According to PET-OMat-S (machine-learned potential), Mn3GeTe4 (I-42m) (remark: not the ground state) has a formation energy of -0.04 eV/atom.
According to MACE-MPA-0 (machine-learned potential), GaInY4N2 (P-6m2) has a formation energy of -1.08 eV/atom.
According to HSE06, InCs2F5 (P4/mmm) (+1.5% biaxial strain parallel to (001)) has a lattice constant a of 6.866 Å, a lattice constant c of 4.248 Å, a density of 3.944 g/cm³, a mean distance to the nearest neighbour of 2.366 Å, a shortest distance from Cs to its first shell of neighbours of 3.246 Å and a longest distance from Cs to its first shell of neighbours of 3.433 Å.
According to optB86b-vdW, Nb5TaC3Se6 (Cm) (remark: doubtful: it includes the strain energy of another functional's geometry) has a formation energy of -0.86 eV/atom.
At the rMS-RPBEl level, MnAu3NaTe4 (P-43m) shows a net magnetic moment of 0.35 μB/atom.
At the PBEsol level, Ti3V2Hf3 (Immm) (at 12 GPa) shows a volume of 15.9 Å³/atom.
At the r2SCAN level, CdO (Fm-3m) (+0.8% biaxial strain in the (001) plane) shows a volume of 13.3 Å³/atom. In experiments on unstrained CdO (Fm-3m), the volume is 12.94 Å³/atom (diffraction).
At the PBEsol level, Ni4MnPd4 (I4/mmm) shows a density of states within about 0.2 eV of the Fermi level of 1.166 states/eV per atom, a spin polarisation near the Fermi level of -32.55 % and a largest spin moment on one atom of 3.333 μB.
At the r2SCAN+D3(BJ) level, Mo2SSeTe2 (P3m1) shows a shear modulus (Hill average) of 33.90 GPa, a Young's modulus (Hill average) of 82.15 GPa, an elastic constant C11 of 164.3 GPa, an elastic constant C12 of 38.17 GPa and an elastic constant C13 of 11.41 GPa.
According to r2SCAN0, CS2 (P42/mnm) (at 1.5 GPa) has a computed band gap of 4.10 eV.
According to LDA, InLiKAs (R3m) (remark: doubtful: it includes the strain energy of another functional's geometry) has a formation energy of -0.44 eV/atom.
According to AM05, Al4Ni3Ru2Ti (P4mm) has a density of states within about 0.2 eV of the Fermi level of 0.475 states/eV per atom.
At the G0W0+BSE level, AgBC4P4 (P-43m) shows a median energy of the optical transitions of 7.582 eV.
At the PBEsol level, TaScO4 (Cmmm) (uniaxial ε_[010] = +2%, ε⊥ = 0) shows a computed smallest direct gap of 2.573 eV.
According to PBEsol, CoGeO3 (R32) (↑↓↑↓ spin stacking of (10-10) planes) has a volume of 9.6 Å³/atom. Experiment gives CoGeO3 (C2/c) a volume of 11.11 Å³/atom (diffraction).
According to r2SCAN, Ru2ScGeSi (I4mm) has a computed band gap of 0.00 eV.
According to HSE06, Ti2WAl2 (C2/m) (at 10 GPa) has a volume of 15.0 Å³/atom.
At the r2SCAN level, AlMn3Nb2 (P4/mmm) (in the unit cell of V2Mn3Al) shows a mean distance to the nearest neighbour of 2.604 Å and a mean distance from the Nb site to its 8 nearest neighbours of 2.644 Å.
According to r2SCAN, W2NbTa3C3 (P3m1) has a volume of 13.4 Å³/atom.
According to SevenNet-l3i5 (machine-learned potential), HgCdSSe (Pmm2) has a formation energy of -0.39 eV/atom.
At the HSE06 level, Cr4Mo2NbZrC4 (I4mm) (at a pressure of 2.5 GPa) shows a density of states within about 0.4 eV of the Fermi level of 0.457 states/eV per atom.
At the r2SCAN level, ordered Mg0.5Cd0.5S (Pmc21) shows a formation energy of -1.23 eV/atom.
At the GLLB-SC level, ZrAl4GeS10 (Amm2) (+1% biaxial strain parallel to (100)) shows a hole mass (harmonic mean over directions) of 0.585 m_e.
According to PBEsol, Co5FeGe2 (I4/mmm) has a net magnetic moment of 1.07 μB/atom.
According to rVV10, Ga2SSe2 (R3m) has a density of states within about 0.2 eV of the Fermi level of 0.295 states/eV per atom.
At the PET-OMat-S (machine-learned potential) level, SnSi5Ge6 (C222) shows a formation energy of 0.05 eV/atom.
According to HSE06, CsBrF6 (R-3m) (-1.5% uniaxial strain along [0001]) (remark: doubtful) has a hole mass (harmonic mean over directions) of 6.582 m_e.
According to r2SCAN, Bi3Sc4Te (Cmmm) has a density of states within about 0.2 eV of the Fermi level of 0.348 states/eV per atom.
At the PBEsol level, magnetite (Fe3O4) (Fd-3m) (+4.5% shear strain between [110] and [001]) shows a density of states within about 0.4 eV of the Fermi level of 0.507 states/eV per atom, a spin polarisation near the Fermi level of -66.90 %, a largest spin moment on one atom of 3.534 μB, an energy relative to the unstrained cell of 3.928 meV/atom and a shear stress of 2.763 GPa. Measurements on unstrained Fe3O4 (Fd-3m) find an ordered moment of 3.82 μB (for Fe, A site, polarized neutron diffraction).
At the PBEsol level, a 2D sheet of ordered SnS0.5Se0.5 (under an in-plane biaxial strain of +0.75%) shows a hole mass (harmonic mean over directions) of 0.159 m_e, an energy relative to the unstrained cell of 0.891 meV/atom and a mean in-plane stress, positive in tension of 0.455 N/m.
According to r2SCAN, Mn4RhPt (F-43m) (remark: not the ground state) has a volume of 12.3 Å³/atom.
At the PBEsol level, SrLi2Ni (Cmcm) shows a lowest optical phonon at the zone centre (negative if imaginary) of 55.19 cm⁻¹.